Computed values

SG4 run on Zr4IrPt [P4/mcc, no. 124], (101) surface, d_slab = 8.4 Å finished: work function = 3.6 eV
DD-RSH-CAM run on Sr3VN3 [Cmcm, no. 63], neutral Va_Sr (site 2 of 2), 28-atom supercell finished: theoretical gap between filled and empty levels = 0.868 eV, net spin moment of the cell = 2 μB, largest spin moment on one atom = 0.688 μB
hybrid DFT (HSE06) run on CaBiS2Br [C2/m, no. 12], (110) surface, d_slab = 7.7 Å finished: mean distance to the nearest neighbour = 2.628 Å, distance between the film's outermost nuclei = 6.772 Å, shortest distance between two atoms = 2.482 Å
MACE-MPA-0 (machine-learned potential) run on Cu2HgGeS3Se [Cm, no. 8] (remark: without LO-TO splitting) finished: top optical phonon = 314 cm⁻¹
DFT (r2SCAN) run on Sc2Zr2O7 [C2/m, no. 12], (110) surface, d_slab = 5.3 Å finished: surface energy = 1.1 J/m²
hybrid DFT (HSE06) run on LiYS2 [R-3m, no. 166] finished: theoretical band gap = 2.9 eV
PBEsol+SOC run on Ti2IrAl3 [P6_3/mmc, no. 194], neutral Ir_Ti, 36-atom supercell finished: density of states within about 0.4 eV of the Fermi level = 0.862 states/eV per atom, net spin moment of the cell = 1.313 μB, largest spin moment on one atom = 0.136 μB, largest orbital moment on one atom, in size = 0.006 μB
PBEsol+SOC run on NpSi2 [C2/c, no. 15], neutral Vac_Si, 24-atom supercell finished: density of states within about 0.4 eV of the Fermi level = 1.732 states/eV per atom, net spin moment of the cell = 0.120 μB, largest spin moment on one atom = 2.974 μB, largest orbital moment on one atom, in size = 2.943 μB
r2SCAN+SOC run on SrPd2Si2 [I4/mmm, no. 139], (100) surface, d_slab = 8.5 Å finished: density of states within about 0.2 eV of the Fermi level = 0.593 states/eV per atom
hybrid DFT (HSE06) run on TaPO5 [P4/nmm], Ge substituting for P, 1 in 8 finished: theoretical widest gap near the Fermi level = 5.344 eV, theoretical gap between filled and empty levels = 0.000 eV
PET-OMat-S (machine-learned potential) run on In2GeSTe2 [P3m1, no. 156], neutral Te_S, 24-atom host supercell, chemical potentials taken from the elemental phases finished: defect formation energy = 0.3 eV
DFT (PBEsol) run on CuSnF6 [P-1, no. 2] finished: volume = 13 Å³ per atom [measured: volume 13.44 Å³/atom (diffraction)]
DFT (r2SCAN) run on MgCd2Y4Ag [I4mm, no. 107] finished: energy of formation = -0.3 eV per atom
hybrid DFT (HSE06) run on ScPtNiGa [P6_3mc, no. 186], (10-10) surface, d_slab = 10.8 Å finished: density of states within about 0.2 eV of the Fermi level = 0.387 states/eV per atom
DFT (r2SCAN) run on MgCr3Fe2O8 [R3m, no. 160], neutral Vac_Fe (6-fold site), 28-atom supercell finished: density of states within about 0.4 eV of the Fermi level = 0.163 states/eV per atom, spin polarisation near the Fermi level = 99.06 %, net spin moment of the cell = 12 μB, largest spin moment on one atom = 3.994 μB
DFT (PBEsol) run on Sc2Rh3Sn2 [R3m, no. 160], Bi_Sn (11-fold site), 1 out of 8 finished: substitution energy = 0.3 eV
hybrid DFT (HSE06) run on Ti2NbSn [P4/mmm, no. 123], neutral Vac_Nb, 32-atom supercell finished: density of states within about 0.4 eV of the Fermi level = 0.660 states/eV per atom
BEEF-vdW run on MgGa5 [C2/m, no. 12], (110) surface, d_slab = 11.0 Å finished: work function = 4.3 eV
BEEF-vdW run on ZrPt6Ag [P4/mmm, no. 123] finished: elastic constant C33 = 248.9 GPa, elastic constant C44 = 82.49 GPa, Poisson's ratio (Hill average) = 0.335
MACE-MPA-0 (machine-learned potential) run on Mg4AlSn [P4/mmm, no. 123], neutral Vac_Al, 24-atom host supercell, chemical potentials taken from the elemental phases finished: defect formation energy = 0.8 eV
PET-MAD-S 1.6 (machine-learned potential) run on Ru7SSi8 [P1, no. 1], pair in the close arrangement (remark: doubtful: a label or description may not fit the structure that was computed) finished: interaction energy of the pair (negative for attraction) = -0.259 eV
optB88-vdW run on Sr5Ag2In [Fmmm] finished: density of states within about 0.4 eV of the Fermi level = 0.820 states/eV per atom
hybrid DFT (HSE06) run on Ti2As [P31m, no. 157], Sc_Ti (12-fold site), 1 out of 18 finished: substitution energy = 0.0 eV
DFT (PBEsol) run on Sr2RuCuZn6 [C2/m] finished: density of states within about 0.4 eV of the Fermi level = 0.481 states/eV per atom
PET-OMAD-S+D3(BJ) (machine-learned potential) run on ZrIBr2 [Amm2, no. 38], Se_I, 1 out of 8 finished: substitution energy = 0.3 eV
DFT (PBEsol) run on Y3Au2Ge4 [C2/m, no. 12], (010) surface, d_slab = 6.6 Å finished: surface energy = 1.2 J/m²
HISS run on SrMg4Ga2 [Cmmm, no. 65], neutral Vac_Sr, 42-atom supercell finished: density of states within about 0.4 eV of the Fermi level = 0.368 states/eV per atom
DFT (r2SCAN) run on LiNbSe3 [R-3] finished: hole mass (harmonic mean over directions) = 0.436 m_e
AM05 run on RuFeAl2 [Fm-3m], Pb substituting for Al, 1 in 16 (remark: doubtful: it includes the strain energy of another functional's geometry) finished: substitution energy = 3.4 eV
DFT (PBEsol) run on LaIrAl [Pnma], neutral Al vacancy, 24-atom cell finished: density of states within about 0.4 eV of the Fermi level = 0.618 states/eV per atom
DFT (r2SCAN) run on CaNiSnGe2 [Fmm2, no. 42] finished: volume = 20 Å³ per atom
r2SCAN+rVV10 run on LaPtPdIn [P-6m2, no. 187] finished: density of states within about 0.4 eV of the Fermi level = 0.458 states/eV per atom